When tetragonal Ga4Au3K [P4/mmm] is calculated with r2SCAN+rVV10, the incompressibility is 67 GPa. We ran DFT-r2SCAN on rhombohedral Si2BP [R3m] and found that its cell volume per atom is 16 Å^3/atom. We ran r2SCAN, with HSE06's ε∞ on triclinic V2Ti2O7 [P-1] and found that its total (electronic + ionic) dielectric constant is 28. When monoclinic Sc5GeSe5 [C2/m] is calculated with DFT-r2SCAN, the ρph(300 K) along the best-conducting direction (r2SCAN) is 25.47 micro-ohm cm. When cubic PtMgLiGe [F-43m] is calculated with DFT-PBEsol, the magnetization M is 0.0 μ_B/atom. We ran r2SCAN+rVV10 on cubic Ta6Ca4O19 [I23] and found that its cell volume per atom is 14 Å^3/atom. We ran r2SCAN+rVV10 on BaIn4Se7 [Pmn21] and found that its lattice thermal conductivity along the most conductive direction at 300 K (BTE, r2SCAN) is 0.47 W m⁻¹ K⁻¹. We ran DFT-r2SCAN on the (01-15) facet of rhombohedral In3Te2 [R-3m] and found that its surface energy γ is 0.1 J/m². We ran anisotropic Eliashberg theory in r2SCAN on Tc2Ge [I4/mmm] and found that its Tc within anisotropic Migdal-Eliashberg theory at the r2SCAN level is 3.1 K. We ran DFT-r2SCAN on rhombohedral Zr3Sc5N8 [R-3m] and found that its incompressibility is 231 GPa. We ran r2SCAN+rVV10 on the (20-1) surface of Sb2AsS2 [C2/m] and found that its surface energy γ is 0.3 J/m². When the (10-10) facet of hexagonal BiSc2Se [P63/mmc] is calculated with r2SCAN+rVV10, the surface energy γ is 0.9 J/m². We ran strained cells' stresses (r2SCAN+rVV10) on cubic ordered Mg0.25Cd0.75Se [P-43m] (temperature: 600, bands: hse06, carriers: holes, doping: 19) and found that its AMSET input longitudinal modulus is 73 GPa. We ran r2SCAN+U on Ag2GaCrO4 [P2/m] and found that its formation enthalpy is -1.6 eV/atom. When orthorhombic Sn5Ir3Er2 [Cmc21] is calculated with isotropic Eliashberg theory in r2SCAN, the isotropic Eliashberg Tc is 0.2 K. When Ruddlesden-Popper ZrBa2O4 is calculated with r2SCAN0, the total (electronic + ionic) dielectric constant is 30. When rhombohedral Hf4LuN5 [R-3m] is calculated with r2SCAN, intrinsic part, bands filled at 300 K, the collinear spin Hall conductivity from r2SCAN with spins parallel to the spin current is 43 ħ/e S/cm and the intrinsic spin Hall conductivity calculated with r²SCAN is -22 ħ/e S/cm. When monoclinic WLa2SrO7 [P21/c] is calculated with DFT-r2SCAN, the formation enthalpy is -3.3 eV/atom. We ran r2SCAN+rVV10 on orthorhombic Ba2In2O5 (barium indium oxide) [Ima2] and found that its cell volume per atom is 17 Å^3/atom. In the lab, it shows a volume of 16.97 Å³/atom (diffraction). When hexagonal Zn2Ta [P63/mmc] is calculated with DFT-r2SCAN, the cell volume per atom is 15 Å^3/atom. When tetragonal Al2TeSe2 [I41md] is calculated with Boltzmann equation in r2SCAN+rVV10, the off-diagonal share of the lattice thermal conductivity at 300 K from r2SCAN Boltzmann transport is 2.07 %, the κL,max/κL,min at 300 K (r2SCAN, BTE) is 1.09, the lowest principal lattice thermal conductivity at 300 K from the phonon Boltzmann equation with r2SCAN force constants is 3.51 W m⁻¹ K⁻¹, the average relative linewidth ⟨Γ/ω⟩ at 300 K from the r2SCAN phonon Boltzmann equation is 1.08 % and the mean phonon thermal conductivity κph at 300 K calculated using r2SCAN with van der Waals corrections is 3.61 W m⁻¹ K⁻¹. When AuAsO4 [C2/c] (temperature: 300, mass of: O, mass: 64.0) is calculated with Boltzmann equation in the hybrid HSE06, with O's mass set to 64, the coherence fraction κC/κL at 300 K (HSE06 phonon BTE, one element's mass changed) is 3.83 %, the HSE06-BTE ratio of four-phonon to total scattering for heat-conducting modes at T = 300 K, with the mass of one atomic species altered is 28.3 %, the phonon mean free path at 50% cumulative lattice thermal conductivity at 300 K (BTE, HSE06, one element's mass changed) is 38.3 nm, the HSE06 phonon BTE thermal conductivity in the a direction at 300 K with a modified mass for one atomic species is 6.89 W m⁻¹ K⁻¹, the HSE06 phonon thermal conductivity in the b direction at 300 K from Boltzmann transport theory with one element's mass artificially altered is 3.00 W m⁻¹ K⁻¹ and the κ_lat,c (300 K, BTE, HSE06, mass substitution on one element) is 6.02 W m⁻¹ K⁻¹. We ran DFT-r2SCAN on the (111) facet of tetragonal V8N [P42/mnm] and found that its surface energy γ is 3.0 J/m². When tetragonal Ni8Fe [I4/mmm] is calculated with r2SCAN, from the optical spectrum, the plasma frequency ωp of the free electrons is 6.50 eV.